Relaxed structures from a DFT study of interstitial Cr in Si2CN4 (Aea2)

They can include metastable forms and reference structures, such as a clean host or a free molecule. Learned potentials proposed many of the starting structures, and made any amorphous part.

A periodic cell (C12CrN48Si24, charge -2, atomic moments summing to 1.8 μB), relaxed in r2SCAN with forces of up to 0.37 eV/Å left:
85
Lattice="10.9346 0 0 5.4673 -6.963 -7.2743 5.4673 6.963 -7.2743" pbc="T T T"
C 16.348 0.047 -14.327
C 10.925 -0.007 -14.232
N 18.787 1.041 -12.007
C 19.014 -0.136 -11.925
N 19.218 -1.314 -11.795
N 13.84 -1.123 -11.811
C 13.701 0.082 -11.825
N 13.566 1.287 -11.783
Si 7.66 -4.258 -9.664
Si 13.116 -4.065 -9.673
Si 10.352 -2.776 -9.7
Si 15.874 -2.833 -9.677
Si 16.921 2.812 -9.665
Si 11.455 2.915 -9.705
Si 8.686 4.151 -9.737
Si 14.215 4.228 -9.677
N 11.043 1.271 -9.566
N 16.325 -1.212 -9.456
N 10.667 -1.115 -9.48
C 10.867 0.077 -9.536
C 16.445 -0.012 -9.422
N 16.588 1.183 -9.338
N 12.962 3.274 -8.951
N 17.062 -3.83 -8.916
N 11.605 -3.692 -8.933
N 8.855 -3.179 -8.934
N 14.326 -3.073 -8.919
N 7.493 3.207 -8.913
N 15.708 3.797 -8.921
N 10.212 3.855 -8.937
Si 11.439 -4.096 -7.27
Si 8.731 -2.789 -7.262
N 13.439 1.114 -7.306
Si 13.111 2.747 -7.288
Si 5.997 -4.155 -7.234
Si 14.163 -2.742 -7.214
Si 7.662 2.851 -7.241
Si 15.85 4.12 -7.229
Si 10.392 4.176 -7.248
N 10.994 -5.716 -7.065
N 8.344 -1.161 -7.004
C 8.228 0.04 -7.029
N 8.112 1.239 -7.017
N 5.266 5.764 -6.964
N 10.77 5.81 -6.978
N 5.634 -5.777 -6.874
N 13.744 -1.189 -6.701
C 13.587 0.093 -6.561
N 7.521 -3.751 -6.496
N 12.969 -3.821 -6.521
N 15.705 -3.171 -6.519
N 10.255 -3.106 -6.503
N 6.142 3.162 -6.493
N 11.596 3.186 -6.52
N 14.335 3.724 -6.505
N 8.859 3.855 -6.498
Si 13.1 -4.262 -4.856
Si 7.728 -4.03 -4.813
Si 4.872 -2.802 -4.842
Si 10.552 -2.693 -4.833
Si 5.932 2.716 -4.821
Si 11.408 2.704 -4.845
Si 14.149 4.033 -4.823
Si 8.705 4.176 -4.81
N 11.459 -1.249 -4.661
Cr 13.599 -0.764 -4.651
C 11.641 0.042 -4.683
N 10.915 1.103 -4.672
N 4.761 -1.145 -4.583
C 4.73 0.14 -4.642
N 5.567 1.101 -4.639
N 11.601 -3.875 -4.079
N 6.203 -3.627 -4.09
N 3.448 -3.445 -4.066
N 8.957 -3.008 -4.101
N 12.943 3.067 -4.081
N 7.465 3.198 -4.084
N 4.747 3.765 -4.081
N 10.22 3.761 -4.076
C 2.638 0.084 -2.737
N 2.75 -1.203 -2.598
N 8.438 -1.098 -2.098
C 8.228 0.09 -2.128
N 8.022 1.277 -2.072
N 2.552 1.112 -1.978

A periodic cell (C12CrN48Si24, atomic moments summing to 1.8 μB), relaxed in r2SCAN with forces of up to 0.21 eV/Å left:
85
Lattice="10.9346 0 0 5.4673 -6.963 -7.2743 5.4673 6.963 -7.2743" pbc="T T T"
C 16.431 -0.016 -14.304
C 10.742 0.047 -13.807
Cr 10.615 1.077 -12.062
C 19.801 0.068 -11.958
N 13.94 -1.14 -11.887
N 19.145 -1.032 -11.918
C 13.481 -0.038 -11.941
N 12.946 1.075 -11.934
N 19.552 1.357 -11.914
N 10.223 -3.03 -11.377
N 10.916 1.196 -9.827
Si 13.105 -4.156 -9.727
Si 7.658 -4.096 -9.719
Si 10.379 -2.796 -9.684
Si 15.856 -2.844 -9.715
Si 16.918 2.804 -9.7
Si 11.411 2.861 -9.73
Si 14.177 4.1 -9.734
Si 8.697 4.222 -9.691
N 16.212 -1.21 -9.481
C 10.852 0.002 -9.54
C 16.39 -0.017 -9.475
N 16.551 1.178 -9.402
N 10.801 -1.168 -9.28
N 11.593 -3.794 -8.961
N 14.336 -3.204 -8.97
N 12.934 3.14 -8.98
N 7.498 3.205 -8.969
N 10.218 3.794 -8.952
N 15.687 3.794 -8.973
N 17.065 -3.81 -8.948
N 8.857 -3.115 -8.946
Si 11.466 -4.154 -7.276
Si 5.93 -4.111 -7.26
Si 8.719 -2.78 -7.264
Si 14.158 -2.778 -7.308
Si 7.621 2.866 -7.285
Si 13.143 2.85 -7.275
Si 10.4 4.141 -7.27
Si 15.837 4.303 -7.301
N 16.178 5.926 -7.183
N 13.68 -1.171 -7.108
C 13.631 0.033 -7.087
N 11.103 -5.781 -7
C 8.154 0.034 -7.009
N 7.951 1.223 -7.007
N 13.569 1.236 -7.018
N 10.812 5.751 -7.005
N 8.357 -1.157 -6.949
N 5.418 -5.638 -6.749
N 7.49 -3.77 -6.55
N 15.701 -3.004 -6.558
N 12.98 -3.776 -6.536
N 10.236 -3.189 -6.532
N 11.599 3.131 -6.542
N 6.126 3.302 -6.544
N 8.874 3.797 -6.536
N 14.315 3.875 -6.548
Si 7.597 -4.162 -4.894
Si 13.227 -4.142 -4.856
Si 4.889 -2.644 -4.877
Si 11.483 2.785 -4.854
Si 5.942 2.952 -4.876
Si 8.743 4.133 -4.864
Si 14.143 4.328 -4.867
Si 10.415 -2.887 -4.849
C 10.953 -0.059 -4.589
C 5.459 0.128 -4.614
N 11.186 1.128 -4.593
N 5.534 1.327 -4.623
N 10.72 -1.247 -4.533
N 5.397 -1.079 -4.54
N 6.065 -3.74 -4.157
N 11.65 -3.876 -4.126
N 8.886 -3.337 -4.119
N 3.371 -2.972 -4.119
N 7.472 3.253 -4.114
N 12.972 3.251 -4.115
N 10.228 3.723 -4.11
N 8.26 -1.239 -2.322
C 8.133 -0.038 -2.31
N 7.981 1.16 -2.273
N 2.638 1.253 -2.213
C 2.758 0.057 -2.145
N 2.901 -1.136 -2.016

A periodic cell (C12CrN48Si24, atomic moments summing to 1.8 μB), relaxed in r2SCAN with forces of up to 0.17 eV/Å left:
85
Lattice="10.9346 0 0 5.4673 -6.963 -7.2743 5.4673 6.963 -7.2743" pbc="T T T"
C 11.619 -0.037 -14.372
C 16.233 0.069 -14.355
N 13.671 -1.161 -12.237
C 13.606 0.032 -11.948
C 19.143 0.048 -11.887
N 18.963 1.24 -11.892
N 19.305 -1.147 -11.816
N 13.554 1.201 -11.685
Si 7.652 -4.272 -9.713
Si 13.153 -4.111 -9.687
Si 10.373 -2.833 -9.693
Si 15.893 -2.816 -9.686
Si 11.469 2.814 -9.677
Si 16.913 2.812 -9.724
Si 8.684 4.143 -9.679
Si 14.221 4.185 -9.688
C 16.383 0.001 -9.499
N 16.432 1.206 -9.518
N 10.709 -1.19 -9.421
N 16.319 -1.201 -9.432
C 10.909 0 -9.422
N 11.11 1.191 -9.36
N 17.067 -3.839 -8.959
N 8.876 -3.268 -8.959
N 14.348 -3.101 -8.954
N 7.521 3.039 -8.972
N 10.241 3.805 -8.96
N 11.63 -3.765 -8.949
N 12.987 3.221 -8.948
N 15.736 3.808 -8.949
Si 5.963 -4.297 -7.281
Si 11.495 -4.103 -7.276
Si 8.697 -2.92 -7.29
Si 14.241 -2.751 -7.266
Si 7.639 2.675 -7.291
Si 13.167 2.92 -7.265
Si 10.349 4.193 -7.303
Si 15.976 4.176 -7.27
Cr 7.897 5.917 -7.199
N 5.497 -5.9 -7.058
N 5.903 5.637 -7.053
N 10.23 5.919 -7.074
N 11.226 -5.792 -7.026
N 8.289 -1.295 -7.031
N 13.935 -1.095 -7.005
C 8.21 -0.097 -7.026
C 13.701 0.091 -7.002
N 8.144 1.11 -6.954
N 13.466 1.279 -6.946
N 8.815 3.769 -6.57
N 7.51 -3.902 -6.517
N 12.981 -3.69 -6.527
N 10.226 -3.22 -6.526
N 15.729 -3.219 -6.527
N 6.121 3.007 -6.532
N 11.639 3.367 -6.53
N 14.4 3.906 -6.538
Si 13.141 -4.09 -4.857
Si 4.946 -2.833 -4.858
Si 10.39 -2.775 -4.864
Si 11.461 2.896 -4.869
Si 8.698 4.137 -4.869
Si 7.664 -4.135 -4.824
Si 5.981 2.774 -4.831
Si 14.204 4.19 -4.839
N 10.737 -1.128 -4.687
C 10.885 0.071 -4.723
N 11.009 1.271 -4.735
N 5.392 -1.22 -4.622
C 5.512 -0.024 -4.557
N 5.654 1.169 -4.43
N 6.143 -3.817 -4.085
N 11.622 -3.726 -4.111
N 3.416 -3.125 -4.092
N 8.877 -3.138 -4.099
N 7.501 3.207 -4.092
N 12.972 3.205 -4.11
N 4.782 3.789 -4.103
N 10.219 3.857 -4.116
N 2.532 1.068 -2.323
C 8.249 0.046 -2.17
N 8.098 1.242 -2.15
N 8.389 -1.151 -2.136
N 2.702 -1.294 -1.892
C 2.561 -0.016 -1.673

A periodic cell (C12CrN48Si24, charge -2, atomic moments summing to 1.8 μB), relaxed in r2SCAN with forces of up to 0.36 eV/Å left:
85
Lattice="10.9346 0 0 5.4673 -6.963 -7.2743 5.4673 6.963 -7.2743" pbc="T T T"
C 11.659 0.03 -14.392
C 15.677 0.13 -14.353
C 13.589 0.076 -12.444
N 13.702 -1.209 -12.308
N 19.379 -1.113 -11.807
C 19.177 0.077 -11.837
N 18.978 1.265 -11.781
N 13.504 1.106 -11.688
Si 7.658 -4.231 -9.724
Si 13.144 -4.121 -9.676
Si 10.395 -2.855 -9.664
Si 15.876 -2.799 -9.682
Si 11.483 2.797 -9.669
Si 16.923 2.853 -9.704
Si 14.217 4.165 -9.695
Si 8.713 4.205 -9.647
C 16.366 0.034 -9.483
N 16.482 1.234 -9.492
N 10.735 -1.209 -9.397
N 16.254 -1.166 -9.411
C 10.938 -0.019 -9.393
N 11.125 1.173 -9.313
N 17.079 -3.79 -8.953
N 7.518 3.127 -8.954
N 10.256 3.779 -8.954
N 11.625 -3.808 -8.928
N 8.883 -3.258 -8.94
N 14.343 -3.12 -8.933
N 13.005 3.203 -8.931
N 15.74 3.844 -8.937
Si 5.957 -4.269 -7.278
Si 11.415 -4.257 -7.257
Si 8.699 -2.943 -7.26
Si 7.649 2.691 -7.288
Si 10.357 4.151 -7.276
Si 16.035 4.258 -7.267
Si 14.187 -2.799 -7.245
Si 13.211 2.921 -7.248
N 5.467 -5.871 -7.106
N 11.047 -5.871 -7.079
C 8.098 -0.145 -7.085
N 7.872 1.033 -7.144
N 6.009 5.702 -7.095
Cr 8.154 6.189 -7.085
N 8.3 -1.325 -6.975
N 13.854 -1.135 -6.972
C 13.717 0.07 -6.986
N 10.25 5.807 -7.018
N 13.582 1.275 -6.945
N 7.492 -3.904 -6.515
N 12.947 -3.775 -6.518
N 10.231 -3.209 -6.513
N 15.702 -3.212 -6.511
N 6.148 3.076 -6.513
N 11.685 3.322 -6.524
N 8.93 3.512 -6.502
N 14.44 3.943 -6.535
Si 10.37 -2.787 -4.859
Si 11.468 2.904 -4.864
Si 8.701 4.144 -4.898
Si 7.675 -4.264 -4.824
Si 13.133 -4.079 -4.833
Si 4.954 -2.842 -4.837
Si 6.002 2.803 -4.824
Si 14.228 4.214 -4.837
C 10.883 0.066 -4.695
N 11.048 1.262 -4.723
N 5.403 -1.22 -4.621
N 10.695 -1.128 -4.642
C 5.526 -0.021 -4.582
N 5.672 1.174 -4.492
N 6.145 -3.836 -4.075
N 11.621 -3.707 -4.092
N 8.87 -3.184 -4.094
N 3.408 -3.085 -4.078
N 7.507 3.203 -4.072
N 12.976 3.26 -4.112
N 4.788 3.787 -4.081
N 10.226 3.846 -4.096
N 2.513 1.097 -2.471
N 8.369 -1.17 -2.154
C 8.246 0.031 -2.188
N 8.125 1.229 -2.186
N 2.827 -1.202 -1.859
C 2.665 0.078 -1.725

A periodic cell (C12CrN48Si24, charge -4, atomic moments summing to 1.7 μB), relaxed in r2SCAN with forces of up to 0.27 eV/Å left:
85
Lattice="10.9346 0 0 5.4673 -6.963 -7.2743 5.4673 6.963 -7.2743" pbc="T T T"
C 11.733 0.019 -14.358
C 15.641 0.119 -14.34
C 13.646 0.039 -12.434
N 13.78 -1.172 -11.898
C 19.162 0.051 -11.865
N 19.389 -1.133 -11.814
N 18.94 1.235 -11.815
N 13.529 1.127 -11.698
Si 7.661 -4.269 -9.728
Si 13.133 -4.12 -9.696
Si 10.384 -2.858 -9.681
Si 15.879 -2.831 -9.693
Si 11.468 2.809 -9.676
Si 16.917 2.843 -9.696
Si 8.707 4.229 -9.652
Si 14.208 4.152 -9.697
C 16.378 0.008 -9.491
N 16.501 1.208 -9.487
N 10.698 -1.203 -9.434
N 16.278 -1.194 -9.417
C 10.924 -0.017 -9.431
N 11.121 1.171 -9.343
N 17.082 -3.816 -8.954
N 7.512 3.129 -8.962
N 10.24 3.771 -8.955
N 11.627 -3.78 -8.937
N 8.876 -3.254 -8.95
N 14.35 -3.155 -8.936
N 12.988 3.202 -8.936
N 15.723 3.823 -8.938
Si 5.962 -4.288 -7.273
Si 11.392 -4.255 -7.264
Si 8.692 -2.916 -7.273
Si 14.183 -2.824 -7.256
Si 7.649 2.76 -7.281
Si 13.178 2.905 -7.256
Si 10.367 4.216 -7.276
Si 16.005 4.286 -7.261
N 5.491 -5.882 -7.056
N 10.997 -5.827 -7.082
C 8.123 -0.091 -7.089
N 7.93 1.096 -7.098
N 5.891 5.708 -7.06
Cr 8.223 6.452 -7.1
N 8.301 -1.28 -7.028
N 13.85 -1.155 -7.009
C 13.708 0.048 -7.028
N 13.57 1.251 -6.993
N 10.584 5.821 -6.977
N 7.485 -3.856 -6.515
N 12.935 -3.771 -6.52
N 15.697 -3.217 -6.519
N 10.231 -3.15 -6.528
N 6.119 3.067 -6.531
N 11.649 3.25 -6.537
N 8.901 3.624 -6.505
N 14.406 3.9 -6.535
Si 10.364 -2.798 -4.859
Si 11.456 2.881 -4.873
Si 8.694 4.213 -4.864
Si 7.682 -4.278 -4.831
Si 13.118 -4.096 -4.843
Si 4.94 -2.863 -4.842
Si 5.998 2.797 -4.843
Si 14.211 4.186 -4.848
C 10.906 0.037 -4.661
N 11.06 1.23 -4.712
N 5.362 -1.228 -4.624
N 10.725 -1.156 -4.583
C 5.491 -0.029 -4.589
N 5.65 1.164 -4.514
N 6.144 -3.829 -4.081
N 11.602 -3.738 -4.095
N 8.861 -3.163 -4.101
N 3.402 -3.127 -4.088
N 7.504 3.169 -4.097
N 12.961 3.247 -4.115
N 4.776 3.767 -4.092
N 10.223 3.791 -4.091
N 2.536 1.068 -2.53
N 8.373 -1.176 -2.155
C 8.225 0.021 -2.184
N 8.08 1.216 -2.189
N 2.869 -1.198 -1.902
C 2.692 0.095 -1.678

A periodic cell (C24CrN96Si48, charge +2, atomic moments summing to 3.3 μB), relaxed in r2SCAN:
169
Lattice="0 -13.9259 0 0 0 -14.5487 10.9346 -6.963 -7.2743" pbc="T T T"
N 10.256 -17.122 -21.079
Si 7.658 -18.013 -19.416
Si 10.41 -16.765 -19.396
Si 8.778 -9.71 -19.399
C 8.238 -6.898 -19.168
N 8.027 -5.713 -19.171
N 10.854 -15.162 -19.144
N 8.467 -8.081 -19.111
N 8.887 -17.069 -18.657
N 7.546 -10.679 -18.67
N 10.283 -10.124 -18.656
Si 8.727 -16.712 -16.981
Si 7.712 -11.071 -17.001
Si 4.938 -9.792 -16.969
Si 10.431 -9.763 -16.973
Si 6.01 -4.155 -16.997
C 8.212 -13.896 -16.756
N 8.094 -12.696 -16.754
N 8.316 -15.098 -16.691
N 10.854 -8.147 -16.73
C 5.424 -6.969 -16.718
N 5.629 -5.779 -16.734
N 5.202 -8.155 -16.634
N 7.513 -17.698 -16.235
N 10.248 -17.061 -16.239
N 6.185 -10.747 -16.239
N 3.438 -10.276 -16.223
N 8.908 -10.096 -16.23
N 4.774 -3.184 -16.238
Si 7.676 -18.035 -14.557
Si 4.901 -16.774 -14.57
Si 10.407 -16.702 -14.563
Si 0.501 -11.143 -14.557
Si 6.057 -11.119 -14.572
Si 8.749 -9.739 -14.554
Si 2.184 -4.346 -14.566
Si 3.259 -9.938 -14.55
Cr 2.53 -15.134 -14.365
C 0.146 -13.993 -14.373
C 5.277 -13.923 -14.375
N 5.732 -12.823 -14.369
N 0.364 -1.293 -14.361
N 10.76 -15.081 -14.293
N 4.718 -15.036 -14.338
C 10.922 -13.888 -14.292
N 0.044 -12.804 -14.329
N 2.811 -8.338 -14.257
N 8.35 -8.119 -14.289
C 2.705 -7.142 -14.302
C 8.152 -6.93 -14.297
N 2.598 -5.939 -14.283
N 7.936 -5.744 -14.241
N 6.173 -17.58 -13.793
N 8.899 -17.085 -13.805
N 2.049 -10.944 -13.797
N 7.541 -10.741 -13.805
N 4.778 -10.262 -13.802
N 10.262 -10.087 -13.803
N 0.696 -3.918 -13.794
N 3.382 -3.301 -13.821
N 2.703 -15.181 -12.26
Si 8.737 -16.715 -12.13
Si 2.195 -11.144 -12.085
Si 7.703 -11.068 -12.114
Si 4.944 -9.786 -12.146
Si 10.43 -9.745 -12.127
Si 0.518 -4.204 -12.093
Si 6.002 -4.105 -12.127
Si 3.238 -2.926 -12.12
N 5.25 -8.126 -11.996
C 5.425 -6.932 -11.987
N 8.368 -15.086 -11.872
C 2.643 -13.985 -11.946
C 8.223 -13.889 -11.884
N 5.583 -5.733 -11.943
N 8.065 -12.694 -11.841
N 10.855 -8.139 -11.823
C 0.02 -7 -11.847
N 0.129 -5.802 -11.761
N 2.552 -12.813 -11.741
N 7.505 -17.673 -11.376
N 10.248 -17.098 -11.383
N 0.676 -10.801 -11.373
N 6.184 -10.698 -11.376
N 3.432 -10.181 -11.39
N 8.911 -10.081 -11.375
N 4.761 -3.134 -11.384
N 2.042 -3.843 -11.348
Si 7.662 -18.029 -9.697
Si 10.419 -16.768 -9.708
Si 4.922 -16.689 -9.696
Si 0.524 -11.097 -9.674
Si 6.035 -11.05 -9.695
Si 3.276 -9.775 -9.712
Si 8.782 -9.728 -9.695
Si 2.21 -4.158 -9.654
N 5.238 -15.049 -9.497
C 5.474 -13.865 -9.483
N 2.888 -8.15 -9.513
C 2.751 -6.956 -9.461
N 10.893 -15.18 -9.401
C 0.022 -13.909 -9.436
N 0.137 -12.71 -9.364
N 5.693 -12.682 -9.427
N 8.524 -8.091 -9.365
C 8.255 -6.915 -9.442
N 2.618 -5.761 -9.355
N 8.005 -5.737 -9.449
N 6.151 -17.64 -8.956
N 8.9 -17.078 -8.953
N 2.057 -10.735 -8.962
N 7.545 -10.668 -8.952
N 10.294 -10.156 -8.957
N 4.796 -10.1 -8.964
N 3.411 -3.136 -8.953
N 0.686 -3.792 -8.944
Si 8.745 -16.679 -7.283
Si 2.224 -11.066 -7.279
Si 7.72 -11.023 -7.279
Si 10.49 -9.835 -7.289
Si 4.96 -9.719 -7.29
Si 0.53 -4.123 -7.263
Si 5.994 -4.075 -7.275
Si 3.257 -2.768 -7.272
C 5.476 -6.894 -7.052
N 2.866 -15.078 -7.005
N 8.454 -15.033 -7.034
C 2.73 -13.881 -7.028
C 8.291 -13.836 -7.041
N 2.592 -12.685 -6.988
N 8.145 -12.637 -6.992
N 5.316 -8.089 -7.041
N 0.145 -5.732 -6.951
N 5.639 -5.7 -7.006
N 7.507 -17.617 -6.532
N 0.701 -10.698 -6.55
N 6.199 -10.671 -6.538
N 3.448 -10.098 -6.538
N 8.951 -10.015 -6.544
N 2.053 -3.757 -6.533
N 4.776 -3.11 -6.52
Si 0.532 -11.079 -4.888
Si 6.032 -11.052 -4.87
Si 3.285 -9.746 -4.864
Si 2.208 -4.134 -4.867
Si 4.926 -16.68 -4.842
C 0.039 -13.903 -4.624
C 5.48 -13.873 -4.605
N 0.174 -12.706 -4.624
N 5.682 -12.685 -4.618
N 2.901 -8.132 -4.575
C 2.765 -6.935 -4.61
N 2.635 -5.736 -4.575
N 5.266 -15.059 -4.516
N 6.142 -17.667 -4.11
N 2.051 -10.724 -4.13
N 4.796 -10.114 -4.101
N 0.691 -3.792 -4.113
N 3.396 -3.123 -4.101
Si 2.192 -11.13 -2.485
Si 0.522 -4.205 -2.458
N 2.54 -12.83 -2.369
Si 3.239 -2.896 -2.425
C 2.646 -14.004 -2.211
C 0.024 -7.015 -2.197
N 0.098 -5.812 -2.199
N 2.723 -15.21 -1.909
N 0.689 -10.829 -1.688
N 2.055 -3.911 -1.68

A periodic cell (C24CrN96Si48, atomic moments summing to 1.8 μB), relaxed in r2SCAN:
169
Lattice="0 -13.9259 0 0 0 -14.5487 10.9346 -6.963 -7.2743" pbc="T T T"
N 10.264 -17.206 -21.095
Si 7.649 -18.03 -19.41
Si 10.441 -16.834 -19.426
Si 8.801 -9.719 -19.406
N 10.851 -15.208 -19.195
C 8.232 -6.915 -19.16
N 7.953 -5.743 -19.156
N 8.493 -8.092 -19.088
N 8.905 -17.111 -18.662
N 7.552 -10.671 -18.668
N 10.29 -10.166 -18.652
Si 8.747 -16.723 -16.995
Si 7.71 -11.064 -17.001
Si 4.941 -9.764 -16.968
Si 10.448 -9.78 -16.98
Si 5.991 -4.108 -16.974
C 8.229 -13.893 -16.78
N 8.081 -12.697 -16.763
N 8.367 -15.092 -16.736
N 10.863 -8.167 -16.73
N 5.237 -8.122 -16.66
C 5.422 -6.929 -16.714
N 5.595 -5.733 -16.706
N 2.726 -15.169 -16.354
N 7.508 -17.672 -16.23
N 10.259 -17.087 -16.244
N 6.192 -10.716 -16.238
N 3.441 -10.227 -16.233
N 8.919 -10.103 -16.231
N 4.771 -3.12 -16.218
Si 7.655 -18.011 -14.553
Si 10.409 -16.712 -14.572
Si 0.514 -11.298 -14.569
Si 6.054 -11.095 -14.568
Si 8.76 -9.726 -14.559
Si 2.187 -4.31 -14.555
Si 4.871 -16.711 -14.542
Si 3.245 -9.917 -14.548
N 0.04 -12.91 -14.423
N 5.774 -12.79 -14.361
N 10.752 -15.079 -14.32
C 0.708 -13.997 -14.317
C 5.303 -13.887 -14.32
C 10.927 -13.887 -14.294
N 2.857 -8.29 -14.278
N 8.384 -8.094 -14.315
C 2.768 -7.093 -14.312
C 8.16 -6.909 -14.315
N 2.698 -5.886 -14.287
N 7.922 -5.727 -14.255
N 4.761 -14.994 -14.243
N 0.458 -1.362 -14.248
Cr 2.433 -14.992 -14.095
N 6.152 -17.561 -13.793
N 8.898 -17.081 -13.805
N 2.05 -10.902 -13.822
N 7.544 -10.702 -13.802
N 4.784 -10.227 -13.809
N 10.266 -10.086 -13.796
N 0.67 -4.005 -13.798
N 3.347 -3.228 -13.826
C 2.567 -13.937 -12.382
Si 8.738 -16.709 -12.126
N 2.661 -15.208 -12.108
Si 2.225 -11.253 -12.129
Si 7.705 -11.05 -12.117
Si 4.93 -9.793 -12.143
Si 10.43 -9.74 -12.117
Si 0.521 -4.259 -12.097
Si 5.985 -4.098 -12.129
Si 3.196 -2.871 -12.104
N 5.26 -8.132 -11.968
C 5.439 -6.938 -11.982
N 5.612 -5.74 -11.961
N 8.373 -15.073 -11.887
C 8.233 -13.875 -11.901
N 8.09 -12.678 -11.864
C 0.016 -7.049 -11.852
N 10.852 -8.129 -11.837
N 2.599 -12.846 -11.734
N 0.115 -5.851 -11.714
N 7.497 -17.658 -11.38
N 10.249 -17.09 -11.382
N 0.702 -10.835 -11.378
N 6.188 -10.698 -11.375
N 3.426 -10.195 -11.404
N 8.914 -10.074 -11.363
N 2.05 -3.907 -11.355
N 4.742 -3.156 -11.384
Si 7.657 -18.026 -9.701
Si 10.431 -16.779 -9.693
Si 4.909 -16.7 -9.709
Si 0.544 -11.13 -9.694
Si 6.043 -11.069 -9.698
Si 3.279 -9.807 -9.737
Si 8.788 -9.726 -9.674
Si 2.214 -4.187 -9.662
N 5.236 -15.064 -9.482
C 5.472 -13.882 -9.487
N 2.91 -8.172 -9.512
N 7.978 -5.737 -9.473
N 10.87 -15.167 -9.411
C 0.038 -13.929 -9.432
N 5.721 -12.704 -9.43
N 8.467 -8.096 -9.38
C 2.757 -6.981 -9.444
C 8.232 -6.914 -9.447
N 0.136 -12.731 -9.328
N 2.611 -5.788 -9.312
N 6.146 -17.638 -8.952
N 8.899 -17.086 -8.957
N 2.059 -10.739 -8.954
N 4.799 -10.124 -8.965
N 7.554 -10.689 -8.948
N 10.297 -10.134 -8.937
N 0.696 -3.809 -8.934
N 3.409 -3.16 -8.945
Si 8.772 -16.726 -7.274
Si 2.225 -11.062 -7.278
Si 7.74 -11.041 -7.272
Si 10.54 -9.782 -7.252
Si 4.969 -9.728 -7.299
Si 0.538 -4.12 -7.251
Si 5.986 -4.07 -7.272
Si 3.255 -2.772 -7.274
N 5.319 -8.091 -7.062
C 5.467 -6.894 -7.066
N 2.868 -15.075 -7.032
N 8.49 -15.064 -7.021
C 2.73 -13.877 -7.035
C 8.304 -13.87 -7.034
N 2.588 -12.682 -6.968
N 8.127 -12.672 -6.99
N 5.609 -5.697 -7.014
N 0.16 -5.733 -6.928
N 7.498 -17.63 -6.527
N 0.706 -10.688 -6.538
N 6.21 -10.67 -6.538
N 3.455 -10.092 -6.54
N 8.963 -10.036 -6.542
N 2.054 -3.745 -6.51
N 4.767 -3.107 -6.506
Si 0.544 -11.065 -4.872
Si 6.039 -11.031 -4.866
Si 3.292 -9.729 -4.867
Si 4.921 -16.663 -4.829
Si 2.217 -4.097 -4.837
C 0.046 -13.893 -4.625
C 5.478 -13.849 -4.609
N 0.188 -12.697 -4.626
N 5.665 -12.66 -4.609
N 2.907 -8.103 -4.605
C 2.782 -6.904 -4.614
N 2.667 -5.703 -4.561
N 5.283 -15.039 -4.54
N 6.138 -17.646 -4.093
N 2.065 -10.701 -4.127
N 4.806 -10.082 -4.106
N 0.691 -3.784 -4.102
N 3.389 -3.066 -4.068
Si 2.201 -11.125 -2.472
N 2.597 -12.803 -2.357
Si 0.52 -4.182 -2.437
Si 3.219 -2.828 -2.376
C 0.013 -7.003 -2.2
N 0.094 -5.798 -2.206
C 2.657 -13.973 -2.123
N 0.696 -10.829 -1.7
N 2.055 -3.898 -1.679
